Computed values

Q: What does PET-OMat-S (machine-learned potential) give for BaRh₂Zn (11-20) (space group R-3m) (8.8 Å film)?
A: The surface formation energy is 0.92 J m-2.

Q: What does r²SCAN give for ordered InP₀.₄As₀.₆ (space group I-4m2)?
A: The heat of formation is -0.38 eV per atom.

Task: estimate the MS-PBEl result for Ga substituting for Al in Zr3RhCu2Al3 (space group P-62m) (16.7% Ga).
Answer: electronic DOS in a window of about ±0.4 eV centered on the Fermi energy 0.728 states/eV per atom

Q: What does PET-OMat-S (machine-learned potential) give for Rh₅Ni₄ (space group I4/mmm)?
A: The volume is 12.7 Å³ per atom.

Task: estimate the GGA-PBEsol result for YAuSi (space group P-6m2) (remark: doubtful: it relaxed to a cell whose proportions differ from the given one's by over 8%; without LO-TO splitting).
Answer: highest optical phonon frequency at Γ 322 cm-1

Task: estimate the r2SCAN+SOC result for the (001) surface of Ti4PdS8 (space group I-4m2) (9.9 Å film) (remark: doubtful: it includes the strain energy of another functional's geometry).
Answer: surface formation energy 0.36 J m-2

Q: What does HSE12 give for MnHfSb₂ (10-10) (space group P-3m1) (10.3 Å film)?
A: The E_vac − EF is 4.86 eV.

Q: What does GGA-PBEsol give for DyFe₄Si₂ (100) (space group P4₂/mnm) (7.0 Å film)?
A: The surface formation energy is 2.43 J m-2.

Task: estimate the GGA-PBEsol result for Ag substituting for Mn (next to 4 Mn and 4 Si) in trimanganese silicide (space group Fm-3m) (1 in 24) (remark: doubtful).
Answer: lattice constant a 5.599 angstrom, mean dopant-site bond length (CN = 8) 2.531 angstrom and atomic volume change ΔΩ/Ω0 1.869 %

Task: estimate the r²SCAN result for a neutral Ir-site vacancy (next to 8 Ir and 4 Rh) in Ir₃Rh₂ (space group I4/mmm) (25-atom cell, Rh-rich).
Answer: ΔEf 1.58 eV

Task: estimate the GGA-PBEsol result for a neutral Au-site vacancy (4-fold site) in LaAu₂Ge₂ (space group P4/nmm) (30-atom cell).
Answer: electronic DOS in a window of about ±0.4 eV centered on the Fermi energy 0.403 states/eV per atom

Q: What does LDA give for Cl substituting for C in alpha-tantalum hemicarbide (16.7% Cl)?
A: The electronic DOS in a window of about ±0.4 eV centered on the Fermi energy is 0.399 states/eV per atom.

Q: What does GGA-PBEsol give for ZrCo₂As₂ (100) (space group P4/nmm) (5.9 Å film)?
A: The electronic DOS in a window of about ±0.2 eV centered on the Fermi energy is 0.938 states/eV per atom, the spin polarization near the Fermi level is -6.38 % and the largest local magnetic moment (spin contribution) is 0.354 Bohr magnetons.

Q: What does HSE give for Ge substituting for Mn (4-fold site) in cubic quadruple perovskite LaMn₇O₁₂ (1 in 14) (remark: doubtful: it includes the strain energy of another functional's geometry)?
A: The energy of substitution is 1.62 eV.

Task: estimate the LDA result for neutral antisite Sb on the Y sublattice (next to 1 Ge, 2 Sb and 3 Se) in Y₆Ge₂SbSe₃ (space group P-1) (36-atom cell).
Answer: electronic DOS in a window of about ±0.4 eV centered on the Fermi energy 0.232 states/eV per atom

Task: estimate the r²SCAN result for RbAuCdS₂ (001) (space group Pcca) (7.0 Å film).
Answer: electron affinity χ 2.59 eV

Q: What does HSE give for Tl substituting for Ga in LaPdGaAl (space group R3m) (1 in 8) (remark: doubtful: it includes the strain energy of another functional's geometry)?
A: The energy of substitution is 0.92 eV.

Q: What does LDA give for the (11-20) surface of SnGeSeTe (space group R3m) (10.5 Å film)?
A: The electron affinity χ is 4.40 eV.

Task: estimate the HSE result for HfMoO₅ (space group C2/c) (remark: doubtful: it relaxed to a cell whose proportions differ from the given one's by over 8%).
Answer: heat of formation -2.58 eV per atom

Q: What does SevenNet-0 (machine-learned potential) give for BaSiF6 (space group Fm-3m)?
A: The volume is 20.3 Å³ per atom.
As measured, BaSiF6 (R-3m) has a volume of 13.08 Å³/atom (diffraction).

Task: estimate the r2SCAN+D3(BJ)-ATM result for MgB₂S₄ (101) (space group I4/m) (12.3 Å film).
Answer: electron affinity χ 3.58 eV

Task: estimate the PET-MAD-S 1.6 (machine-learned potential) result for Mg2Pb3S4Se (space group R-3m).
Answer: softest optical mode frequency at q = 0 (negative if unstable) 34.33 cm-1

Task: estimate the PBEsol+SOC result for Nb substituting for Al in RuAl₂ (space group I4/mmm) (1 in 18) (remark: doubtful).
Answer: total spin magnetic moment of the cell 0.366 Bohr magnetons, largest local magnetic moment (spin contribution) 0.074 Bohr magnetons and maximum absolute local orbital moment 0.007 Bohr magnetons

Task: estimate the DD-PBE0 result for a neutral S-site vacancy (next to 1 Cd and 3 Zn) in CdZn₂S₂Te (space group P3m1) (24-atom cell).
Answer: calculated largest energy gap near the Fermi level 1.765 eV and calculated E_gap (HOMO-LUMO) 1.765 eV

Q: What does MACE-MPA-0 (machine-learned potential) give for α-quartz SiO2 (space group P3221)?
A: The second-order elastic constant C44 is 52.22 GPa, the Poisson's ratio (Voigt–Reuss–Hill average) is 0.067, the longitudinal acoustic velocity (polycrystalline average) is 6.059 km s⁻¹, the transverse acoustic velocity vT in polycrystalline form is 4.128 km s⁻¹ and the Debye temperature derived from elastic moduli is 564.4 K.
Experimentally, it has a C44 of 58.2 GPa (quartz, trigonal, single crystal, 298 K), a Poisson's ratio of 0.08 (quartz), a longitudinal speed of sound of 5970 m/s (quartz, mean over crystal orientations), a transverse speed of sound of 4.05 km/s (Voigt-Reuss-Hill average of measured elastic constants) and a Debye temperature of 572 K (alpha-quartz, single crystal, 298 K, from elastic constants).

Task: estimate the vdW-DF2 result for Sn substituting for Zn (site 2 of 2) in ordered Mg₀.₂₅Zn₀.₇₅O (space group Cmmm) (1 in 12) (remark: doubtful: it includes the strain energy of another functional's geometry).
Answer: energy of substitution 2.24 eV

Task: estimate the r²SCAN result for the (11-20) surface of GaAl3P3As (space group P3m1) (7.8 Å film).
Answer: electron affinity χ 3.74 eV

Task: estimate the r²SCAN result for Ti₇VC₄ (space group R3m).
Answer: heat of formation -0.75 eV per atom

Q: What does HSE12 give for a neutral Bi vacancy in a sheet of Bi2Sb2S3Te3 (20-atom cell) (remark: doubtful)?
A: The E_vac − EF is 5.56 eV.

Task: estimate the LDA result for Sn substituting for In in InGa₅S₆ (space group P3m1) (1 in 4) (remark: doubtful).
Answer: total spin magnetic moment of the cell 0.324 Bohr magnetons and largest local magnetic moment (spin contribution) 0.092 Bohr magnetons

Task: estimate the PBEsol+DMFT result for La3RhAg2In3 (space group P-62m).
Answer: calculated Eg 0.00 eV

Task: estimate the MACE-MPA-0 (machine-learned potential) result for CdHgZn₂Sn₄Sb₈ (space group C2).
Answer: polycrystalline shear modulus in the Voigt-Reuss-Hill approximation 10.91 GPa, VRH Young's modulus 29.97 GPa, ω_max(Γ) of the simulation cell 190.1 cm-1, ΔH_mix relative to HgZnSn₂Sb₄ (Ama2) and CdZnSn₂Sb₄ (Ama2) 0.268 meV/atom, Poisson's ratio (Voigt–Reuss–Hill average) 0.373 and longitudinal acoustic velocity (polycrystalline average) 3.063 km s⁻¹